| formula | symmetry | case | theory | volume [Å3/atom] | observed |
|---|---|---|---|---|---|
| W3VSe6Te2 | #25 | - | PBE+D3(BJ) | 20.7 | - |
| YTiCoNi intermetallic | #26 | - | GGA-PBE | 16.8 | - |
| ZrTiNbN3 | P3m1 | - | PET-OMat-S (machine-learned potential) | 10.9 | - |
| yttrium oxyorthogermanate | #15 | +2.4% biaxial strain in the (100) plane | GGA-PBEsol | 14.4 | unstrained Y2GeO5 (C2/c): volume = 14.09 Å³/atom (300 K, diffraction) |
| W6Mo intermetallic | #69 | -1% biaxial strain in the (010) plane | GGA-PBEsol | 15.5 | - |
| xenotime-type lutetium phosphate | - | at 15 GPa | PBE+D3 | 10.8 | LuPO4 (I41/amd) at ambient pressure: volume = 11.44 Å³/atom (298 K, diffraction) |
| Pb2RuTaO6 | Pmm2 | - | AM05 | 12.8 | - |
| cesium calcium fluoride (Cs2CaF4) | #139 | - | MACE-MPA-0 (machine-learned potential) | 22.6 | - |
| Ti3Co3GeSi2 | #189 | - | SevenNet-0 (machine-learned potential) | 13.3 | - |
| hafnium tetrachloride | #13 | -1% uniaxial strain along [100] | DFT-LDA | 23.3 | unstrained HfCl4 (P2/c): volume = 27.35 Å³/atom (diffraction) |
| ordered Si0.5Sn0.5 | #186 | +1% uniaxial strain along [1-100] | GGA-PBEsol | 27.1 | - |
| Ce2Cl3Br3 | Pm | -3.6% uniaxial strain along [010] | PET-OMat-S (machine-learned potential) | 29.5 | - |
| B20 CoSi | P213 | - | r²SCAN | 10.5 | - |
| Ga2AlP2As | P3m1 | at 6 GPa | GGA-PBEsol | 19.7 | - |
| ordered Si0.5Ge0.5 | #166 | -1% biaxial strain in the (0001) plane | SevenNet-l3i5 (machine-learned potential) | 21.6 | - |
| zinc germanium nitride | #187 | - | optB88-vdW | 13.5 | ZnGeN2 (Pna21): volume = 11.40 Å³/atom (diffraction) |
| ordered InP0.5As0.5 | #160 | - | GGA-PBEsol | 27.3 | - |
| L10 NiFe | #123 | -1.5% biaxial strain in the (001) plane | GGA-PBEsol | 10.7 | unstrained NiFe (P4/mmm): volume = 11.49 Å³/atom (diffraction) |
| ordered Ga0.5In0.5N | #8 | - | GGA-PBEsol | 11.1 | - |
| erbium iron cobalt boride (ErFe6Co6B6) | #166 | - | GGA-PBE | 9.9 | - |
| lanthanum cadmium molybdenum oxide (La2CdMoO6) | #148 | -2% biaxial strain in the (0001) plane | MACE-MPA-0 (machine-learned potential) | 14.1 | - |
| cubic perovskite PZO | - | - | GGA-PBEsol | 14.2 | PbZrO3 (Pbam): volume = 14.27 Å³/atom (100 K, diffraction) |
| WMoSSe3 | #156 | - | PBE+D3(BJ) | 19.2 | - |
| PbZrS3 | Pnma | -1.2% biaxial strain in the (010) plane | GGA-PBE | 24.6 | unstrained PbZrS3 (Pnma): volume = 23.63 Å³/atom (diffraction) |
| PdNi6Cu2Sn3 intermetallic | #164 | - | GGA-PBEsol | 13.1 | - |
| NaCu3O2 | R-3m | at 5 GPa | GGA-PBEsol | 13.5 | - |
| cadmium tin oxide (CdSn3O4) | #99 | - | MACE-MPA-0+D3(BJ) (machine-learned potential) | 17.7 | - |
| ordered HfS1.25Te0.75 | #6 | +1.5% uniaxial strain along [010] | PBE+D3(BJ) | 24.9 | - |
| yttrium lutetium aluminum oxide (YLuAl2O6) | #14 | - | SevenNet-l3i5 (machine-learned potential) | 12.2 | - |
| titanium vanadium cobalt silicide (TiVCo2Si2) | #11 | -2% biaxial strain in the (001) plane | MACE-MPA-0 (machine-learned potential) | 12.4 | - |
| strontium subnitride | #166 | - | PBE+D3(BJ) | 28.6 | - |
| magnesium thallium nitride (MgTl2N2) | #166 | - | PBE+D3 | 16.2 | - |